DFT results

formula, symmetry, case, method, remark, result, observed
monoclinic AgGeTeO6, C2/c, T = 600 K, r2SCAN meta-GGA, -, phononic part of the thermal conductivity for heat flow along the crystallographic a axis 5.7 W/mK; lattice thermal conductivity along the b axis 6.0 W/mK; c-axis lattice thermal conductivity 2.2 W/mK, -
Ca3Al3SbSi2O14, P321, at 600 K, r2SCAN meta-GGA, -, lattice thermal conductivity (kL) 1.5 W/mK; kL (no isotope scattering) 1.6 W/mK; polycrystalline lattice thermal conductivity (100 nm grain size) 1.5 W/mK; lattice thermal diffusivity (D_lat) 0.50 mm²/s; heat capacity at constant volume (Cv) 3.08 MJ/(m³ K); heat-capacity-weighted mean anharmonic linewidth relative to frequency (%) 7.9, -
trigonal MgAs2O6, P-31m, T = 600 K, r2SCAN meta-GGA, -, lattice thermal conductivity (kL) 8.8 W/mK; kL (no isotope scattering) 8.8 W/mK; polycrystalline lattice thermal conductivity (100 nm grain size) 7.0 W/mK; lattice thermal diffusivity (D_lat) 2.4 mm²/s; heat capacity at constant volume (Cv) 3.71 MJ/(m³ K); heat-capacity-weighted mean anharmonic linewidth relative to frequency (%) 2.1, -
orthorhombic SrDy2O4, Pnma, T = 300 K, r2SCAN meta-GGA, -, phononic part of the thermal conductivity for heat flow along the crystallographic a axis 3.0 W/mK; lattice thermal conductivity along the b axis 7.5 W/mK; c-axis lattice thermal conductivity 3.0 W/mK, -
monoclinic La2Se3, P21/m, T = 300 K, r2SCAN+rVV10, -, lattice thermal conductivity (kL) 2.3 W/mK; kL (no isotope scattering) 2.3 W/mK; polycrystalline lattice thermal conductivity (100 nm grain size) 1.7 W/mK; lattice thermal diffusivity (D_lat) 1.7 mm²/s; heat capacity at constant volume (Cv) 1.33 MJ/(m³ K); heat-capacity-weighted mean anharmonic linewidth relative to frequency (%) 1.4, -
half-Heusler LaPdBi, -, T = 600 K, r2SCAN+rVV10, -, lattice thermal conductivity (kL) 1.4 W/mK; kL (no isotope scattering) 1.4 W/mK; polycrystalline lattice thermal conductivity (100 nm grain size) 1.2 W/mK; lattice thermal diffusivity (D_lat) 0.95 mm²/s; heat capacity at constant volume (Cv) 1.51 MJ/(m³ K); heat-capacity-weighted mean anharmonic linewidth relative to frequency (%) 3.1, -
monoclinic Cd2Ge2As3P, C2, T = 300 K, r2SCAN+rVV10, -, lattice thermal conductivity (kL) 7.1 W/mK; kL (no isotope scattering) 7.2 W/mK; polycrystalline lattice thermal conductivity (100 nm grain size) 2.9 W/mK; lattice thermal diffusivity (D_lat) 4.5 mm²/s; heat capacity at constant volume (Cv) 1.59 MJ/(m³ K); heat-capacity-weighted mean anharmonic linewidth relative to frequency (%) 1.2, -
γ-P3N5, Imm2, T = 600 K, r2SCAN meta-GGA, -, phononic part of the thermal conductivity for heat flow along the crystallographic a axis 71 W/mK; lattice thermal conductivity along the b axis 17 W/mK; c-axis lattice thermal conductivity 13 W/mK, -
trigonal Ca3Al3TaSi2O14, P321, T = 300 K, r2SCAN meta-GGA, -, lattice thermal conductivity (kL) 1.7 W/mK; kL (no isotope scattering) 1.7 W/mK; polycrystalline lattice thermal conductivity (100 nm grain size) 1.6 W/mK; lattice thermal diffusivity (D_lat) 0.71 mm²/s; heat capacity at constant volume (Cv) 2.39 MJ/(m³ K); heat-capacity-weighted mean anharmonic linewidth relative to frequency (%) 3.7, -
K2NiVS4, Fddd, at 300 K, r2SCAN+rVV10, -, lattice thermal conductivity (kL) 0.99 W/mK; kL (no isotope scattering) 1.0 W/mK; polycrystalline lattice thermal conductivity (100 nm grain size) 0.89 W/mK; lattice thermal diffusivity (D_lat) 0.63 mm²/s; heat capacity at constant volume (Cv) 1.58 MJ/(m³ K); heat-capacity-weighted mean anharmonic linewidth relative to frequency (%) 4.5, -
Zn3B7O13F, R3c, at 600 K, r2SCAN meta-GGA, -, lattice thermal conductivity (kL) 3.5 W/mK; kL (no isotope scattering) 3.6 W/mK; polycrystalline lattice thermal conductivity (100 nm grain size) 2.9 W/mK; lattice thermal diffusivity (D_lat) 0.96 mm²/s; heat capacity at constant volume (Cv) 3.68 MJ/(m³ K); heat-capacity-weighted mean anharmonic linewidth relative to frequency (%) 3.2, -
tetragonal LaCdSbO, P4/nmm, T = 300 K, r2SCAN meta-GGA, -, phononic part of the thermal conductivity for heat flow along the crystallographic a axis 2.8 W/mK; lattice thermal conductivity along the b axis 2.8 W/mK; c-axis lattice thermal conductivity 1.7 W/mK, -
delafossite CuGaO2, R-3m, at 300 K, r2SCAN meta-GGA, -, lattice thermal conductivity (kL) 30 W/mK; kL (no isotope scattering) 30 W/mK; polycrystalline lattice thermal conductivity (100 nm grain size) 14 W/mK; lattice thermal diffusivity (D_lat) 10 mm²/s; heat capacity at constant volume (Cv) 2.93 MJ/(m³ K); heat-capacity-weighted mean anharmonic linewidth relative to frequency (%) 1.7, -
monoclinic GaRuO4, P21/c, T = 600 K, r2SCAN meta-GGA, -, phononic part of the thermal conductivity for heat flow along the crystallographic a axis 7.8 W/mK; lattice thermal conductivity along the b axis 6.9 W/mK; c-axis lattice thermal conductivity 7.8 W/mK, -
Mg2MnF6, P-31m, at 300 K, r2SCAN+U, -, phononic part of the thermal conductivity for heat flow along the crystallographic a axis 8.8 W/mK; lattice thermal conductivity along the b axis 8.8 W/mK; c-axis lattice thermal conductivity 6.8 W/mK, -
LaV3O9, P21/m, at 600 K, r2SCAN meta-GGA, -, phononic part of the thermal conductivity for heat flow along the crystallographic a axis 1.1 W/mK; lattice thermal conductivity along the b axis 1.9 W/mK; c-axis lattice thermal conductivity 1.3 W/mK, -
trigonal Mg2Ni2Ta2O9, P-3c1, T = 300 K, r2SCAN+U, -, phononic part of the thermal conductivity for heat flow along the crystallographic a axis 7.9 W/mK; lattice thermal conductivity along the b axis 7.9 W/mK; c-axis lattice thermal conductivity 8.4 W/mK, -
monoclinic LaScGe2O7, C2, T = 300 K, r2SCAN meta-GGA, -, phononic part of the thermal conductivity for heat flow along the crystallographic a axis 4.2 W/mK; lattice thermal conductivity along the b axis 2.9 W/mK; c-axis lattice thermal conductivity 4.0 W/mK, -
pyrite-type MgTe2, -, T = 300 K, r2SCAN+rVV10, -, lattice thermal conductivity (kL) 4.4 W/mK; kL (no isotope scattering) 4.9 W/mK; polycrystalline lattice thermal conductivity (100 nm grain size) 3.1 W/mK; lattice thermal diffusivity (D_lat) 3.2 mm²/s; heat capacity at constant volume (Cv) 1.36 MJ/(m³ K); heat-capacity-weighted mean anharmonic linewidth relative to frequency (%) 1.4, -
δ-TaON, -, T = 600 K, r2SCAN meta-GGA, -, phononic part of the thermal conductivity for heat flow along the crystallographic a axis 7.3 W/mK; lattice thermal conductivity along the b axis 7.3 W/mK; c-axis lattice thermal conductivity 3.1 W/mK, -
monoclinic CaLa2F8, C2/m, T = 300 K, r2SCAN meta-GGA, -, lattice thermal conductivity (kL) 2.0 W/mK; kL (no isotope scattering) 2.0 W/mK; polycrystalline lattice thermal conductivity (100 nm grain size) 1.7 W/mK; lattice thermal diffusivity (D_lat) 0.73 mm²/s; heat capacity at constant volume (Cv) 2.73 MJ/(m³ K); heat-capacity-weighted mean anharmonic linewidth relative to frequency (%) 5.6, -
NpOCl4, I4/m, at 300 K, r2SCAN+rVV10, -, phononic part of the thermal conductivity for heat flow along the crystallographic a axis 0.65 W/mK; lattice thermal conductivity along the b axis 0.65 W/mK; c-axis lattice thermal conductivity 5.0 W/mK, -
orthorhombic CdSeO3, Pnma, T = 600 K, r2SCAN meta-GGA, -, phononic part of the thermal conductivity for heat flow along the crystallographic a axis 1.7 W/mK; lattice thermal conductivity along the b axis 2.1 W/mK; c-axis lattice thermal conductivity 2.3 W/mK, -
Ti(PO4)F, C2/c, at 300 K, r2SCAN meta-GGA, -, lattice thermal conductivity (kL) 7.3 W/mK; kL (no isotope scattering) 7.3 W/mK; polycrystalline lattice thermal conductivity (100 nm grain size) 5.5 W/mK; lattice thermal diffusivity (D_lat) 3.1 mm²/s; heat capacity at constant volume (Cv) 2.32 MJ/(m³ K); heat-capacity-weighted mean anharmonic linewidth relative to frequency (%) 1.9, -
hexagonal Sr2Mg17, P63/mmc, T = 600 K, r2SCAN meta-GGA, "metallic, and in good metals electrons carry most of the heat; the lattice part leaves out scattering by electrons, so may be too high", lattice thermal conductivity (kL) 1.0 W/mK; kL (no isotope scattering) 1.0 W/mK; polycrystalline lattice thermal conductivity (100 nm grain size) 0.90 W/mK; lattice thermal diffusivity (D_lat) 0.65 mm²/s; heat capacity at constant volume (Cv) 1.58 MJ/(m³ K); heat-capacity-weighted mean anharmonic linewidth relative to frequency (%) 4.6, -
rhombohedral GeSe, R-3m, T = 300 K, r2SCAN+rVV10, -, lattice thermal conductivity (kL) 5.9 W/mK; kL (no isotope scattering) 6.0 W/mK; polycrystalline lattice thermal conductivity (100 nm grain size) 4.0 W/mK; lattice thermal diffusivity (D_lat) 3.5 mm²/s; heat capacity at constant volume (Cv) 1.67 MJ/(m³ K); heat-capacity-weighted mean anharmonic linewidth relative to frequency (%) 1.4, "GeSe (Pnma): thermal conductivity = 1.57 W/(m K) (polycrystal, 94% dense, 300 K, laser flash)"
pyrochlore Tb2Sn2O7, -, T = 300 K, r2SCAN meta-GGA, -, lattice thermal conductivity (kL) 3.7 W/mK; kL (no isotope scattering) 3.7 W/mK; polycrystalline lattice thermal conductivity (100 nm grain size) 2.4 W/mK; lattice thermal diffusivity (D_lat) 1.5 mm²/s; heat capacity at constant volume (Cv) 2.51 MJ/(m³ K); heat-capacity-weighted mean anharmonic linewidth relative to frequency (%) 3.5, -
Ta2S, Pbcm, at 600 K, r2SCAN meta-GGA, "metallic, and in good metals electrons carry most of the heat; the lattice part leaves out scattering by electrons, so may be too high", lattice thermal conductivity (kL) 3.9 W/mK; kL (no isotope scattering) 3.9 W/mK; polycrystalline lattice thermal conductivity (100 nm grain size) 2.9 W/mK; lattice thermal diffusivity (D_lat) 1.7 mm²/s; heat capacity at constant volume (Cv) 2.30 MJ/(m³ K); heat-capacity-weighted mean anharmonic linewidth relative to frequency (%) 1.2, -
Cd2FeGeO4, P1, at 300 K, r2SCAN+U, -, phononic part of the thermal conductivity for heat flow along the crystallographic a axis 1.3 W/mK; lattice thermal conductivity along the b axis 1.3 W/mK; c-axis lattice thermal conductivity 1.2 W/mK, -
tetragonal GaCrSnO6, P42nm, T = 600 K, r2SCAN+U, -, lattice thermal conductivity (kL) 3.3 W/mK; kL (no isotope scattering) 3.3 W/mK; polycrystalline lattice thermal conductivity (100 nm grain size) 3.0 W/mK; lattice thermal diffusivity (D_lat) 0.91 mm²/s; heat capacity at constant volume (Cv) 3.66 MJ/(m³ K); heat-capacity-weighted mean anharmonic linewidth relative to frequency (%) 6.8, -
monoclinic Ca2YSbO6, Pc, T = 300 K, r2SCAN meta-GGA, -, lattice thermal conductivity (kL) 1.5 W/mK; kL (no isotope scattering) 1.5 W/mK; polycrystalline lattice thermal conductivity (100 nm grain size) 1.4 W/mK; lattice thermal diffusivity (D_lat) 0.60 mm²/s; heat capacity at constant volume (Cv) 2.50 MJ/(m³ K); heat-capacity-weighted mean anharmonic linewidth relative to frequency (%) 6.2, -
tetragonal Ba4Sb2O, I4mm, T = 300 K, r2SCAN+rVV10, -, phononic part of the thermal conductivity for heat flow along the crystallographic a axis 1.4 W/mK; lattice thermal conductivity along the b axis 1.4 W/mK; c-axis lattice thermal conductivity 1.0 W/mK, -